- MoO3 (P63cm, No. 185): r²SCAN+U with the gap of HSE06, with independent particles Im(ñ) of the film at 248 nm 1.51, optical constant n of the film at a wavelength of 248 nm 3.36
- Pt2HgSb (Pbcm, No. 57): DFT (r2SCAN) ρph(300 K) along the best-conducting direction (r2SCAN) 14.96 μΩ-cm
- MoNS (R-3m), orbitals: Mo N S: r²SCAN+rVV10 calculated Eg (freestanding monolayer) 1.77 eV
- monoclinic InGaO3 (C2/m): PBEsol, with the gap widened to HSE06's optical dielectric constant ε∞ with the gap opened to match HSE06 3.7, total (electronic + ionic) dielectric constant with the gap shifted to that of HSE06 10.3
- D019 Ti3In (P63/mmc, No. 194): DFT (r2SCAN) net magnetic moment μ 0.00 Bohr magnetons per atom
- Ti4Ta5O (Immm, No. 71): DFT (r2SCAN) cell volume per atom 16.2 Å³/atom
- K2CuVSe2S2 (P-1, No. 2): DFT (r2SCAN) shear modulus 11 GPa, modulus of elasticity 29 GPa
- SnS (Ama2, No. 40), temperature: 600, bands: hse06, carriers: holes, doping: 19: phonons at Γ and the response to a field (r²SCAN+rVV10) static dielectric constant used in AMSET 77.5, effective phonon energy for polar optical scattering 31 meV
- beta-Si3N4 (P63/m): Boltzmann equation in the hybrid HSE06 relative coherence contribution to the lattice thermal conductivity at 300 K (BTE, HSE06) 0.10 %, HSE06 anisotropy ratio (max/min) of the lattice thermal conductivity at 300 K 2.4, HSE06 lattice thermal conductivity along the least conductive direction at 300 K 137.84 W/(m·K), average frequency-normalised phonon broadening at 300 K at the HSE06 level 0.2 %, average κL at 300 K (HSE06, BTE) 200.27 W/(m·K) [lab value: thermal conductivity = 30 W/(m K) (ceramic, hot-pressed with sintering aids)]
- NaSc2O3 (P-3m1, No. 164), spin-orbit: if heavy: r²SCAN with the coupling to phonons Sommerfeld constant from r2SCAN with any spin-orbit coupling correction included 6.38 mJ/(mol K²)
- CuAlO2 (Pna21): r²SCAN+U bulk modulus 136 GPa [lab value: CuAlO2 (R-3m): bulk modulus = 200 GPa (high-pressure X-ray diffraction)]
- Cr4C3N(40-41) (P-6m2, No. 187), ISPIN = 1: DFT (r2SCAN) surface formation energy 3.51 J m-2